We ran DFT (PBEsol) on Ca3Nb2O8 in C2/m, monoclinic (remark: without LO-TO splitting) and found that its top zone-centre optical mode is 875 cm-1.
We ran DFT (PBEsol) on IrGaS in Pmn21 (remark: without LO-TO splitting) and found that its top zone-centre optical mode is 428 cm-1.
When Al2AsSb in P3m1 (-2.4% biaxial strain in the (10-10) plane) is calculated with DFT-LDA, the energy relative to the unstrained structure is 12.38 meV/atom and the direction-averaged in-plane stress σip (positive for tension) is -3.335 GPa.
We ran MACE-MPA-0 (machine-learned potential) on HgTe5Zn4 in R3m, rhombohedral and found that its c44 is 16.23 GPa, its VRH Poisson's ratio is 0.311, its polycrystalline longitudinal sound velocity is 3.392 km/s, its transverse elastic wave velocity in the polycrystal is 1.776 km/s and its Debye temperature from elastic constants is 187.9 K.
We ran r2SCAN+SOC on BePbS2 in Pmc2_1, orthorhombic and found that its formation energy is -0.77 eV per atom.
When Cl4K2Zn in I4/mmm, tetragonal is calculated with DFT (PBEsol), the formation energy is -1.64 eV per atom.
We ran TASK on NiO3Pt in R-3, rhombohedral and found that its maximum site-projected spin moment is 1.676 μ_B.
When FeI4 in Cmmm, orthorhombic is calculated with rVV10, the volume per atom is 33.2 Å^3/atom.
When B2 CoGa in Pm-3m, cubic (+2% uniaxial strain along [001], other dimensions held) is calculated with PET-OMAD-S (machine-learned potential) (remark: without LO-TO splitting), the top zone-centre optical mode is 230 cm-1.
We ran DFT-LDA on MgCdZnO3 in P21/m (remark: doubtful: it includes the strain energy of another functional's geometry) and found that its formation energy is -1.95 eV per atom.
We ran DFT (PBEsol) on inverse perovskite InNSc3 (-2.4% uniaxial strain along [110]) (remark: without LO-TO splitting) and found that its top zone-centre optical mode is 516 cm-1.
When CsCl-type RuV is calculated with HSE06 hybrid DFT, the volume per atom is 13.1 Å^3/atom. In the lab, it shows a volume of 13.37 Å³/atom (diffraction).